First-principles data

[GGA-PBEsol] SnSb₂S₂Te₂, 2D sheet, -0.5% in-plane biaxial strain: lowest zone-center optical phonon frequency (negative if imaginary) = 30.66 cm^-1
[MACE-MPA-0 (machine-learned potential)] Co (space group Fm-3m, No. 225), +1% (110) biaxial strain: strain energy = 2.709 meV per atom, half-trace of the in-plane stress tensor (compression negative) = 3.896 GPa
[GGA-PBEsol] Mg₄ZnO₅ (magnesium zinc oxide) (space group R-3m, No. 166): volume = 9.4 A^3/atom
[PBE+U] CdGeCrO4 (space group Pnma): volume = 13.6 A^3/atom
[PET-OMat-S (machine-learned potential)] tetragonal CoFe, at 7.5 GPa: volume = 10.7 A^3/atom [measured: CoFe (Pm-3m) at ambient pressure: volume 11.66 Å³/atom (diffraction)]
[GW (G₀W₀@PBE)] GaP (gallium phosphide) (space group R-3m, No. 166): theoretical electronic band gap = 1.28 eV [measured: GaP (zincblende, F-43m): band gap 2.27 eV (300 K, indirect)]
[PET-OMat-S (machine-learned potential)] chalcopyrite CuInSe₂, +0.8% (100) biaxial strain: strain energy = 0.521 meV per atom, half-trace of the in-plane stress tensor (compression negative) = 0.423 GPa
[GGA-PBEsol] Si6C5Ge (space group Cm): volume = 11.8 A^3/atom